DFT results

According to DFT-r2SCAN, CaSr$_2$BaSe$_4$ (P2/m) has a static dielectric constant ε$_0$ of 12.3.
According to DFT-PBEsol, HgNa$_2$Se$_2$ (I4/mmm) ((001) biaxial strain, ε = +1.6%) has a static dielectric constant ε$_0$ of 8.1.
According to r²SCAN+D3(BJ), CdZnMg$_4$O$_6$ (C2/m) has a static dielectric constant ε$_0$ of 14.6.
According to DFT-PBEsol, HfCdN$_2$ (R$\bar{3}$m) ((0001) biaxial strain, ε = +1.6%) (remark: doubtful: two programs disagree under PBEsol) has a static dielectric constant ε$_0$ of 85.3.
At the DFT-r2SCAN level, LuSr$_2$AsO$_6$ (Fm$\bar{3}$m) shows a static dielectric constant ε$_0$ of 23.8.
According to DFT-PBEsol, WIn$_6$O$_{12}$ (R$\bar{3}$) ((0001) biaxial strain, ε = +3%) has a static dielectric constant ε$_0$ of 70.9.
According to DFT-r2SCAN, CsRbSbF5 (Amm2) (+1.6% biaxial strain in the (100) plane, other dimensions held) has a static dielectric constant ε$_0$ of 7.6.
According to DFT-PBEsol, Cs2MgH4 (I4/mmm) (+2.4% biaxial strain in the (100) plane) has a static dielectric constant ε$_0$ of 9.2.
According to DFT-PBEsol, CuAu$_2$FrSe$_2$ (C2/m) has a static dielectric constant ε$_0$ of 8.8.
According to DFT-r2SCAN, Rb3LaBr6 (R-3) has a static dielectric constant ε$_0$ of 5.6.
According to DFT-r2SCAN, K$_4$Br$_3$Cl (Imm2) has a static dielectric constant ε$_0$ of 3.8.
According to DFT-r2SCAN, Sc2S3 (R-3) (at 2 GPa) has a static dielectric constant ε$_0$ of 18.0.
According to DFT-r2SCAN, TiHf$_3$O$_8$ (Immm) (at the lattice parameters of Hf$_3$SiO$_8$) (remark: doubtful: two programs disagree under PBEsol) has a static dielectric constant ε$_0$ of 34.5.
According to DFT-r2SCAN, ZnMg3SeTe2S (Pm) has a static dielectric constant ε$_0$ of 8.0.
According to DFT-PBEsol, silver tantalate (C2/m) ((010) biaxial strain, ε = +0.8%) has a static dielectric constant ε$_0$ of 14.1. In the lab, unstrained AgTaO3 (R3c) shows a static permittivity of 150 (powder, dielectric measurement at 1 MHz).
According to DFT-r2SCAN, zinc sulfide (P3m1) ((0001) biaxial strain, ε = +0.8%) has a static dielectric constant ε$_0$ of 8.6. As measured, unstrained ZnS (F-43m) has a static permittivity of 8.9 (300 K, oscillator fit to infrared reflectivity).